Task: estimate the DD-RSH-CAM result for Zn2SSe [P-4m2] (+2.4% biaxial strain in the (001) plane).
Answer: computed smallest direct gap 3.322 eV

Q: What does HSE03 give for Ga2TeSe [R3m] (-1.5% biaxial strain in the (0001) plane)?
A: The computed smallest direct gap is 1.577 eV.
As measured, GaTe0.5Se0.5 (alloy, monoclinic, C2/m) has a band gap of 1.8 eV (nanostructure, photoluminescence).

Task: estimate the DFT (r2SCAN) result for Ga2LuAlS6 [R3].
Answer: computed smallest direct gap 1.637 eV

Task: estimate the hybrid DFT (HSE06) result for SnO2 [Cc].
Answer: computed smallest direct gap 3.983 eV
In experiments on SnO2 (rutile, P42/mnm), the band gap is 3.7 eV.

Q: What does ωB97X give for Sn2O3 [R-3] (+1.2% biaxial strain in the (0001) plane)?
A: The computed smallest direct gap is 7.777 eV.

Q: What does r²SCAN+rVV10 give for In4Al3P6Sb [Cm] (+4.5% shear strain between [001] and [010])?
A: The computed smallest direct gap is 1.399 eV.

Q: What does HISS give for NbVO5 [Pnma]?
A: The computed smallest direct gap is 4.141 eV.

Q: What does DFT (r2SCAN) give for ZnCd3Te4 [P3m1]?
A: The computed smallest direct gap is 1.178 eV.

Task: estimate the evGW@r²SCAN result for Sr2BaPbTe4 [P2/m].
Answer: computed smallest direct gap 3.144 eV

Task: estimate the DFT (PBEsol) result for KSeO2F [P21/m] (+1.6% uniaxial strain along [100]).
Answer: computed smallest direct gap 3.353 eV

Task: estimate the PBEsol+D3(BJ) result for hexagonal GaP (+1.2% biaxial strain in the (10-10) plane).
Answer: computed smallest direct gap 1.337 eV
In the lab, GaP (wurtzite, P63mc) shows a band gap of 2.13 eV (nanostructure, 4 K).

Q: What does HISS give for In3P2Sb [Imm2] (on the lattice of In3P2As)?
A: The computed smallest direct gap is 1.332 eV.

Task: estimate the DFT (PBEsol) result for BaSr2CaTe4 [P2/m] (-0.5% biaxial strain in the (100) plane).
Answer: computed smallest direct gap 1.423 eV

Task: estimate the HSEsol result for CuBC4N4 [P-43m] (-1.5% uniaxial strain along [001]).
Answer: computed smallest direct gap 5.013 eV, energy relative to the unstrained cell 0.161 meV/atom and uniaxial stress, positive in tension -0.216 GPa

Task: estimate the hybrid DFT (HSE06) result for AlB2P3 [P3m1].
Answer: computed smallest direct gap 2.341 eV

Q: What does HLE16 give for Mg2STe [R-3m]?
A: The computed smallest direct gap is 1.842 eV.